Computed values

ZrSeTe, nanosheet, two layers, parallel, Te over Se by PBE+D3(BJ) (remark: doubtful: the smearing may have much effect on the result) => ionization energy 5.27 eV
NiCoFe2B4 (space group No. 6), 1 + 1 superlattice by DFT (PBEsol) => net magnetic moment 0.17 μB/atom
ordered LaAl0.5Ga0.5O3 (space group No. 123), 2 + 2 superlattice by DFT (PBEsol) => formation energy -3.10 eV/atom
InGaSbBi (space group No. 160), 4 + 4 superlattice by hybrid DFT (HSE06) => theoretical band gap 0.00 eV
MoTe2, nanosheet, two layers, turned 180°, Te over Mo by rev-vdW-DF2 => lattice constant a 3.546 Å, mean distance to the nearest neighbour 2.737 Å, height between the outermost atoms 10.70 Å, spacing of the two layers' centres 7.063 Å
ordered Hf0.5Ti0.5N (space group No. 12) by DFT (PBE) => mean distance from N to its 6 nearest neighbours 2.208 Å
AgPb (space group P4/mmm), 3 + 3 superlattice by PET-OMat-S (machine-learned potential) (remark: doubtful: it relaxed to a cell whose proportions differ from the given one's by over 8%) => formation energy 0.03 eV/atom
ZrVRe (space group Imma) by DFT (PBEsol) => formation energy -0.37 eV/atom
TiGeO4 (space group No. 119), 1 + 1 superlattice by hybrid DFT (HSE06) => theoretical band gap 4.12 eV
NiCo3 (space group No. 44) by DFT-LDA => net magnetic moment 1.35 μB/atom
Sb3AlAs2P2 (space group No. 6), 2 + 2 superlattice by TPSS => density of states within about 0.4 eV of the Fermi level 0.235 states/eV per atom
A15 Nb3Sn (space group Pm-3n) by DFT (PBEsol) (remark: doubtful) => density of states within about 0.4 eV of the Fermi level 1.075 states/eV per atom
GeSb2S4, sheet, two layers, turned 180°, S over Sb by DFT-LDA => density of states within about 0.2 eV of the Fermi level 0.129 states/eV per atom
AgPtCuAl (space group P4/mmm), 1 + 1 superlattice by DFT-LDA => density of states within about 0.4 eV of the Fermi level 0.292 states/eV per atom
Bi2SSe2, sheet, two layers, turned 180°, Se over Bi by PET-OMat-S+D3(BJ) (machine-learned potential) => binding energy of the two layers 0.317 J/m²
Al2YSi2 (space group No. 164) by PET-OMat-S (machine-learned potential) => formation energy -0.37 eV/atom
InS, sheet by DFT-LDA => theoretical smallest direct gap 1.838 eV
HfO2 (space group No. 29) by DFT (PBEsol) => volume 10.9 Å³/atom; vs measured: HfO2 (P21/c): volume 11.53 Å³/atom (diffraction)
Sr4TeSe3 (space group Pm-3m) by hybrid DFT (HSE06) => theoretical band gap 2.92 eV
PtIrW2Mo2Nb2 (space group No. 1), 4 + 4 superlattice by PET-OMat-S (machine-learned potential) => formation energy -0.17 eV/atom
Pt2Co4IrPd (space group No. 10), 1 + 1 superlattice by SevenNet-0 (machine-learned potential) => shear modulus (Hill average) 63.88 GPa, Young's modulus (Hill average) 173.8 GPa
PdBrCl (space group No. 9), 1 + 1 superlattice by rev-vdW-DF2 => volume 25.4 Å³/atom
CoO2, nanosheet, two layers, parallel, O over Co by LDA+U => electron affinity 7.68 eV
WSSe, nanosheet, two layers, turned 180°, S over a hollow by r2SCAN+D3(BJ)+SOC => theoretical band gap 0.94 eV